Q: What does r²SCAN give for cubic TiZn6O8 in No. 225 (+1.5% strain along the [111] axis, no transverse cell relaxation)?
A: The theoretical energy band gap is 2.05 eV.

Q: What does r²SCAN give for ZnGaAsS in R3m?
A: The theoretical energy band gap is 1.49 eV.

Q: What does r²SCAN give for SnGe4Si in Imm2 (at 4.5 GPa)?
A: The theoretical energy band gap is 0.36 eV.

Task: estimate the HSE06 result for Sc2Se2Te in Immm.
Answer: theoretical energy band gap 1.14 eV

Q: What does HSE06 give for tetragonal HgAg2SiTe4 in No. 121?
A: The theoretical energy band gap is 0.68 eV.

Q: What does WC give for monoclinic AuRb4I2Cl in No. 10 (constrained to the Cs4AuI2Cl lattice)?
A: The theoretical energy band gap is 3.38 eV.

Task: estimate the LAK result for orthorhombic Al2IrY in No. 63.
Answer: theoretical energy band gap 0.00 eV

Task: estimate the HSE06 result for monoclinic In2SrI4 in No. 12.
Answer: theoretical energy band gap 2.78 eV

Task: estimate the HSE06 result for tetragonal ordered Ge0.5Si0.5C in No. 115 (under an applied pressure of 2.5 GPa).
Answer: theoretical energy band gap 2.31 eV

Q: What does HSE06 give for hexagonal V2RuTa3N6 in No. 174?
A: The theoretical energy band gap is 0.00 eV.

Task: estimate the sX-LDA result for rhombohedral Sn3Hg5Se8 in No. 166.
Answer: theoretical energy band gap 0.00 eV

Task: estimate the PBEsol+D3(BJ) result for monoclinic ordered GaTeBr0.5I0.5 in No. 8 (constrained to the Al2Te2BrI lattice).
Answer: theoretical energy band gap 0.99 eV

Task: estimate the HSE06 result for monoclinic argentic fluoride in No. 14 (ε_biax = +1% in the (001) plane).
Answer: theoretical energy band gap 0.00 eV
Experimentally, unstrained AgF2 (alpha-AgF2, Pbca) has a band gap of 2.2 eV (ceramic, spectroscopic ellipsometry).

Task: estimate the PBEsol result for hexagonal NiCuTa in No. 194.
Answer: theoretical energy band gap 0.00 eV

Task: estimate the r²SCAN result for TiPSe in Immm (on the lattice of ZrPSe).
Answer: theoretical energy band gap 0.00 eV

Q: What does SCAN give for Al3GaN2As2 in Amm2?
A: The theoretical energy band gap is 0.00 eV.